DFT results

We ran rev-vdW-DF2 on NbMoSe4 in P-6m2 (under 6 GPa) and found that its density of states at the Fermi level is 0.452 states/eV per atom. We ran PET-OMAD-S (machine-learned potential) on Zn2BiNbN4 in Pm and found that its lowest optical phonon at the zone centre (negative if imaginary) is 72.01 cm⁻¹. When a 2D slab of TaS2 (tantalum disulphide) (at the lattice parameters of TaSe2) is calculated with DFT (PBE), the mean distance to the nearest neighbour is 2.505 Å, the height between the outermost atoms is 2.953 Å and the mean distance from the S site to its 3 nearest neighbours is 2.505 Å. When Ru7Ni in Im-3m is calculated with LDA (VWN), the density of states within about 0.2 eV of the Fermi level is 2.094 states/eV per atom. When Mg2SSe in P3m1 (at 4 GPa) is calculated with DFT (PBE), the change in volume is -6.727 %. When ordered W0.5Mo0.5O3 in P4mm (under 1.5 GPa) is calculated with DFT (PBE) (remark: doubtful), the shortest distance from W to its first shell of neighbours is 1.765 Å. When Bi in P4/nmm is calculated with r2SCAN+rVV10 (remark: doubtful), the volume is 34.0 Å³/atom. Experiment gives Bi (R-3m) a volume of 34.99 Å³/atom (4 K, diffraction). We ran PET-MAD-S 1.6 (machine-learned potential) on Sn3N4 (tritin tetranitride) in I-43d and found that its Vickers hardness (empirical estimate) is 6.722 GPa. In experiments on Sn3N4 (γ, spinel, Fd-3m), the Vickers hardness is 11 GPa. When ordered In0.5Ga0.5N in Cm (+2.4% (010) biaxial strain) is calculated with HSE06@PBE, the theoretical band gap is 1.19 eV. In the lab, In0.5Ga0.5N (alloy, wurtzite, P63mc) shows a band gap of 1.75 eV (film, 295 K, optical absorption). When AgV6O15F in Amm2 is calculated with PBE+U, the net magnetic moment is 0.00 μB/atom. When a sheet of LaOBiS2 is calculated with DFT (PBE), the electron affinity is 4.36 eV. When ordered Mg0.5Zn0.5Te in P3m1 (+4.5% (11-20) biaxial strain) is calculated with revPBE, the theoretical band gap is 1.09 eV. We ran SevenNet-l3i5 (machine-learned potential) on a sheet of WSe2 (+4% biaxial strain in its plane) (remark: without LO-TO splitting) and found that its highest zone-center phonon frequency is 281 cm-1. We ran PET-OMAD-S (machine-learned potential) on 3C-aluminium nitride and found that its volume is 10.5 Å³/atom. When AlN (P63mc) is measured, the volume is 10.43 Å³/atom (diffraction). We ran MACE-MPA-0 (machine-learned potential) on Ag2CuSn in P3m1 (under 8 GPa) and found that its volume is 17.3 Å³/atom. When MgZn2S3 in Cm (Cm site ordering) is calculated with DFT-LDA, the energy relative to the Imm2 order is 4.329 meV/atom. When rutile-type zirconium(IV) oxide is calculated with rigid-ion Morse (force field) (remark: without LO-TO splitting), the highest zone-center phonon frequency is 929 cm-1. Measurements on ZrO2 (monoclinic, P21/c) find a highest zone-centre phonon of 757 cm⁻¹ (highest Raman-active mode, Raman spectroscopy). We ran DFT (PBEsol) on SrZr3O6 in R32 (under 15 GPa) and found that its lattice constant a is 5.822 Å, its lattice constant c is 12.25 Å, its density is 6.337 g/cm³, its mean distance to the nearest neighbour is 2.072 Å, its shortest distance from O to its first shell of neighbours is 2.014 Å and its longest distance from O to its first shell of neighbours is 2.178 Å. We ran PET-OMat-S (machine-learned potential) on lonsdaleite-type elemental tin (-2% (11-20) biaxial strain) (remark: without LO-TO splitting) and found that its highest zone-center phonon frequency is 189 cm-1. Experimentally, Sn (β-Sn, I41/amd) has a highest zone-centre phonon of 126.6 cm⁻¹ (Γ5 mode, zero-pressure value of fit to pressure data, Raman spectroscopy). When a 2D slab of Sn3S2Se4 is calculated with HSE06 hybrid DFT, the theoretical smallest direct gap is 1.570 eV. We ran r2SCAN meta-GGA on Li2CoMnF7 in C2/m and found that its theoretical gap between filled and empty bands at the mesh's k-points, which can be wider than the band gap (0 if under 0.1 eV) is 0.27 eV. When GeC (germanium carbide) in P3m1 is calculated with GFN1-xTB (tight binding), the elastic Debye temperature is 623.6 K. When ordered Sn0.25Ge0.75 in P3m1 (under uniaxial strain of +1.2% in the [0001] direction) is calculated with DFT-LDA, the volume is 25.6 Å³/atom. When TaNb2WC4 in Pmm2 (+1.5% (001) biaxial strain) is calculated with MACE-MPA-0 (machine-learned potential), the energy relative to the unstrained cell is 9.015 meV/atom and the mean in-plane stress, positive in tension is 8.372 GPa. When Pb2ZrSnO6 in Amm2 (-2% (001) biaxial strain) is calculated with MACE-MPA-0 (machine-learned potential), the volume is 14.6 Å³/atom. When hcp Y in P63/mmc is calculated with DFT (PBEsol), the density is 4.731 g/cm³, the mean distance to the nearest neighbour is 3.475 Å, the lattice constant a is 3.595 Å, the lattice constant c is 5.575 Å and the mean distance from the Y site to its 12 nearest neighbours is 3.535 Å. When Y (P63/mmc) is measured, the density is 4475 kg/m³ (hexagonal) and a = 3.65, c = 5.73 Å (hexagonal). We ran PBE+D3(BJ) on ordered W0.75Mo0.25Se3 in P4 (remark: doubtful: the gap is so narrow that the bands may be inverted) and found that its hole mass (harmonic mean over directions) is 0.558 m_e. When Zr2Ta2WRe in C2/m is calculated with SevenNet-l3i5 (machine-learned potential), the lowest optical phonon at the zone centre (negative if imaginary) is 71.29 cm⁻¹. When hexagonal gallium mononitride is calculated with DFT (PBEsol), the volume is 11.4 Å³/atom. In experiments on it, the volume is 11.52 Å³/atom (diffraction). When Hf3Zr3Al2N2 in Amm2 (+1.2% biaxial strain in the (100) plane) is calculated with DFT (PBEsol), the lattice constant a is 8.806 Å, the lattice constant b is 3.350 Å, the lattice constant c is 11.51 Å, the density is 8.719 g/cm³, the mean distance to the nearest neighbour is 2.368 Å and the shortest distance from N to its first shell of neighbours is 2.221 Å. When Zn3SO2 in Cmc21 (under biaxial strain of +1.5% in the (001) plane, other dimensions fixed) is calculated with HSE06@PBE, the theoretical smallest direct gap is 2.549 eV. We ran SevenNet-l3i5 (machine-learned potential) on CrTiCN in R3m (-2% biaxial strain in the (0001) plane) and found that its energy relative to the unstrained cell is 12.06 meV/atom and its mean in-plane stress, positive in tension is -10.47 GPa.